formula & symmetry & system & functional & result & experiment \\
\hline
Cd2ZnHgS2Se2 & R3m, no. 160 & 2:2 superlattice & GGA-PBE & theoretical density 5.568 g cm⁻³; ⟨d_NN⟩ 2.526 Å; lattice parameter a 4.214 Å; cell parameter along the c axis 82.96 Å; average bond length from Hg to its 4 closest atoms 2.642 Å; average bond length from Zn to its 4 closest atoms 2.499 Å & - \\
GaSe & - & sheet & r²SCAN & electron affinity (EA) 3.6 eV & - \\
ScVSiGe & P21 & 2 + 2 superlattice & r²SCAN & density of electronic states g(E) within roughly 0.4 eV on either side of the Fermi level 0.529 states/eV per atom & - \\
InAlAsSb & Pmm2, no. 25 & - & GGA-PBE & ΔH_f -0.2 eV/atom & - \\
NaLiAl2S4 & P3m1, no. 156 & 3:3 superlattice & GGA-PBE & ΔH_f -1.0 eV/atom & - \\
PtTe & - & isolated sheet, bilayer, 180° twist, Te on top of Pt & rev-vdW-DF2 & lattice parameter a 3.966 Å; ⟨d_NN⟩ 2.636 Å; height difference Δz between the highest and lowest atoms 11.10 Å; center-to-center interlayer distance 7.044 Å & - \\
Al2SbAs & Pmm2, no. 25 & 3:3 superlattice & GGA-PBE & calculated energy gap 0.6 eV & - \\
CuPt-ordered Ga2PAs & R3m & - & HSE06@PBE & calculated energy gap 1.8 eV & GaP0.5As0.5 (alloy, F-43m): band gap = 2.05 eV \\
WVSe2Te2 & P3m1, no. 156 & - & PBE+D3(BJ) & ΔH_f -0.4 eV/atom & - \\
LaScAl2O6 & P4/mmm, no. 123 & 2:2 superlattice & r²SCAN & theoretical density 5.468 g cm⁻³; ⟨d_NN⟩ 1.988 Å; lattice parameter a 3.701 Å; cell parameter along the c axis 14.80 Å; average bond length from La to its 12 closest atoms 2.655 Å; average bond length from Sc to its 12 closest atoms 2.580 Å & - \\
Bi2Se3 & - & isolated sheet, 2L, θ = 0°, Se aligned over a deeper Se atom & PBE+D3(BJ) & calculated lowest direct bandgap 0.518 eV & - \\
ZrSi2CGe2 & Imm2, no. 44 & - & GGA-PBE & ΔH_f 0.1 eV/atom & - \\
alpha-Ta & - & - & SCAN & mean atomic volume 18 A^3/atom & volume = 18.06 Å³/atom (diffraction) \\
BiSbTe3 & - & isolated sheet, 180°-twisted bilayer, Te-on-Te stacking & DFT-LDA & IP 5.2 eV & - \\
Cd4SSe2Te & Pmmm, no. 47 & - & r²SCAN & density of electronic states g(E) within roughly 0.4 eV on either side of the Fermi level 0.158 states/eV per atom & - \\
HfZr3C2N2 & Pmm2, no. 25 & 2:2 superlattice & MACE-MPA-0 (machine-learned potential) & mean atomic volume 13 A^3/atom & - \\
KNaH2O2 & Pm, no. 6 & - & GGA-PBEsol & ΔH_f -1.3 eV/atom & - \\
AgAu & P4/nmm & 2 + 2 superlattice & EAM (force field) & mean atomic volume 17 A^3/atom & - \\
SnGeO4 & Cmmm & 1 + 1 superlattice & r²SCAN & calculated energy gap 1.7 eV & - \\
InSn & P3m1, no. 156 & 2:2 superlattice & r²SCAN & theoretical density 7.193 g cm⁻³; ⟨d_NN⟩ 3.299 Å; lattice parameter a 3.299 Å; cell parameter along the c axis 11.44 Å; average bond length from In to its 12 closest atoms 3.362 Å; average bond length from Sn to its 12 closest atoms 3.373 Å & - \\
Cd2Zn2Se2TeS & P3m1, no. 156 & 2:2 superlattice & GGA-PBEsol & conduction-band effective mass 0.08 m0 & - \\
MoGeSi & Cmmm, no. 65 & - & PBEsol+SOC & density of electronic states g(E) within roughly 0.4 eV on either side of the Fermi level 0.185 states/eV per atom & - \\
SnSe2 & - & isolated sheet & r²SCAN & IP 6.3 eV & - \\
ZrNBr & - & isolated sheet, 180°-twisted bilayer, Br-on-Br stacking & PBE+D3(BJ) & IP 6.2 eV & - \\